First-principles data

rVV10 predicts that HfTiTe6 [Pm] has a near-Fermi-level density of states (DOS, window half-width ≈ 0.2 eV) of 0.339 states/eV per atom, a Hill-averaged shear modulus GH of 15.37 GPa, a Hill Young's modulus EH of 40.21 GPa and a Poisson's ratio (Hill) of 0.308. DFT-LDA gives LaPt2Au [P4/mmm] a near-Fermi-level density of states (DOS, window half-width ≈ 0.2 eV) of 0.348 states/eV per atom and an average band velocity magnitude at EF of 3.644 10⁵ m/s. DFT (r2SCAN) predicts that Ca3Cd2Sb4 [C2/m] has a near-Fermi-level density of states (DOS, window half-width ≈ 0.2 eV) of 0.156 states/eV per atom. HISS predicts that BaLa2O2 [I4/mmm] (in the BaY2O2 lattice) has a near-Fermi-level density of states (DOS, window half-width ≈ 0.2 eV) of 0.617 states/eV per atom. DFT (PBEsol) predicts that ReAg8 [I4/mmm] (in the RePt8 lattice) has a near-Fermi-level density of states (DOS, window half-width ≈ 0.2 eV) of 0.606 states/eV per atom, a near-EF spin polarization of -8.90 % and a max. atomic spin moment ms of 0.982 μ_B. DFT (r2SCAN) predicts that In3GaP4 [R-3m] has a near-Fermi-level density of states (DOS, window half-width ≈ 0.2 eV) of 0.498 states/eV per atom. DFT (r2SCAN) gives HgCdSTe [R3m] (in the HgZnSTe lattice) a near-Fermi-level density of states (DOS, window half-width ≈ 0.2 eV) of 0.039 states/eV per atom. rMGGAC gives Z-phase TaCrN [P4/nmm] (-1.5% biaxial strain in the (001) plane) a near-Fermi-level density of states (DOS, window half-width ≈ 0.2 eV) of 0.327 states/eV per atom. r2SCAN+rVV10 gives VMo3 [Fm-3m] (in the NbMo3 lattice) a near-Fermi-level density of states (DOS, window half-width ≈ 0.2 eV) of 0.534 states/eV per atom and an average band velocity magnitude at EF of 6.398 10⁵ m/s. MS0 predicts that Zr3Te [P4/mmm] has a near-Fermi-level density of states (DOS, window half-width ≈ 0.2 eV) of 1.210 states/eV per atom. AM05 predicts that η-AuSn4 [Ccce] (under uniaxial strain of +1.6% in the [001] direction) has a near-Fermi-level density of states (DOS, window half-width ≈ 0.2 eV) of 0.454 states/eV per atom. DFT (r2SCAN) gives SrMg2Pb2 [I4/mmm] (remark: doubtful) a near-Fermi-level density of states (DOS, window half-width ≈ 0.2 eV) of 0.402 states/eV per atom. DFT (r2SCAN) gives Sr2Cr3As2O2 [I-4m2] (at 12 gigapascals) a near-Fermi-level density of states (DOS, window half-width ≈ 0.2 eV) of 0.227 states/eV per atom, a near-EF spin polarization of 2.78 % and a max. atomic spin moment ms of 3.158 μ_B. Measurements on Sr2Cr3As2O2 (I4/mmm) at ambient pressure find an ordered moment of 3.1 μB (for Cr, 4 K, neutron powder diffraction). DFT (PBEsol) gives Zr6MoSn [Pm-3] a near-Fermi-level density of states (DOS, window half-width ≈ 0.2 eV) of 1.570 states/eV per atom. rev-vdW-DF2 gives VTiSiGe3 [C2] a near-Fermi-level density of states (DOS, window half-width ≈ 0.2 eV) of 0.412 states/eV per atom. DFT (r2SCAN) predicts that PdGe [P213] (at 15 GPa) has a near-Fermi-level density of states (DOS, window half-width ≈ 0.2 eV) of 0.277 states/eV per atom. HSEsol predicts that MgRh2Zn [Fm-3m] has a near-Fermi-level density of states (DOS, window half-width ≈ 0.2 eV) of 0.393 states/eV per atom and an average band velocity magnitude at EF of 8.904 10⁵ m/s. HSE03 gives Si3Ge [Fm-3m] (remark: doubtful: the k-mesh, or the interpolation on it, may be too coarse) a near-Fermi-level density of states (DOS, window half-width ≈ 0.2 eV) of 0.436 states/eV per atom and an average band velocity magnitude at EF of 16.17 10⁵ m/s. DFT (PBEsol) gives Y2ZrO3 [I4/mmm] (remark: doubtful) a near-Fermi-level density of states (DOS, window half-width ≈ 0.2 eV) of 0.399 states/eV per atom. hybrid DFT (HSE06) predicts that Fe3Co4Ge [P4/mmm] (at 2 gigapascals) has a near-Fermi-level density of states (DOS, window half-width ≈ 0.2 eV) of 0.130 states/eV per atom, a near-EF spin polarization of 99.69 % and a max. atomic spin moment ms of 3.325 μ_B. r2SCAN+rVV10 gives Mn2CoIn [F-43m] (-1.5% biaxial strain in the (111) plane) (remark: not the ground state) a near-Fermi-level density of states (DOS, window half-width ≈ 0.2 eV) of 0.606 states/eV per atom, an average band velocity magnitude at EF of 3.634 10⁵ m/s, a near-EF spin polarization of -33.10 %, a max. atomic spin moment ms of 3.740 μ_B, a strain energy per atom of 4.232 meV per atom and an avg. in-plane stress (+ = tension) of -3.618 GPa. hybrid DFT (HSE06) predicts that HfCu2 [P6/mmm] (+1.5% (0001) biaxial strain) has a near-Fermi-level density of states (DOS, window half-width ≈ 0.2 eV) of 0.396 states/eV per atom, an average band velocity magnitude at EF of 5.500 10⁵ m/s and an avg. in-plane stress (+ = tension) of 4.194 GPa. r2SCAN+D3(BJ)-ATM gives RhPt3 [P4/mmm] a near-Fermi-level density of states (DOS, window half-width ≈ 0.2 eV) of 1.733 states/eV per atom, an average band velocity magnitude at EF of 3.446 10⁵ m/s, a direction-averaged ωp of 7.653 eV, an intraband plasma frequency ωp (E ∥ ab) of 7.897 eV, an intraband plasma energy for polarisation parallel to the c axis of 7.140 eV and a ρ0λ averaged over transport directions of 3.954 10⁻¹⁶ Ω m². DFT (PBEsol) gives TaNb6Ag [Pm-3] (remark: doubtful: the average over energy may be far from the value at the Fermi level itself, and can even change the other way) a near-Fermi-level density of states (DOS, window half-width ≈ 0.2 eV) of 1.329 states/eV per atom.